Simulation summary

formula, space group, case, method, remark, result, experiment
trigonal GeS3SeSn, No. 156, "(1,1) superlattice", PBE+D3(BJ), -, formation energy -0.3 eV/atom, -
orthorhombic B6Fe4NiPt, No. 38, "(1,1) superlattice", MACE-MPA-0 (machine-learned potential), doubtful: it relaxed to a cell whose proportions differ from the given one's by over 8%, formation energy -0.2 eV/atom, -
monoclinic AlIn3P4, No. 8, -, PBE, -, calculated band gap 1.1 eV, "AlIn3P4 (alloy, P63mc): band gap 2.05 eV (nanostructure, 300 K, cathodoluminescence)"
AlBW MAB phase, -, -, PBEsol, -, density of states within about 0.4 eV of the Fermi level 0.206 states/eV per atom, -
trigonal SSe3W2, No. 156, -, PBE+D3(BJ), -, volume 19 Å³/atom, -
zinc-blende GaSb, F-43m, -, AM05, doubtful, shear modulus (Hill average) 30.37 GPa; Young's modulus (Hill average) 75.71 GPa; elastic constant C11 78.62 GPa; elastic constant C12 35.37 GPa; elastic constant C44 38.12 GPa; Poisson's ratio (Hill average) 0.246, "shear modulus 34.2 GPa (isotropic average of measured elastic constants), Young's modulus 85 GPa (polycrystal, 298 K), C11 88.5 GPa (ZnS type, single crystal, adiabatic), C12 40.23 GPa (single crystal, 300 K), C44 43.3 GPa (cubic, 298 K), Poisson's ratio 0.3 (sphalerite)"
Te2V, -, "2D slab, 180°-twisted bilayer with Te directly above non-interfacial Te", PW91, -, calculated band gap 0.0 eV, -
Al2Ga2P2AsSb, C2, 1 + 1 superlattice, GFN1-xTB (tight binding), -, volume 23 Å³/atom, -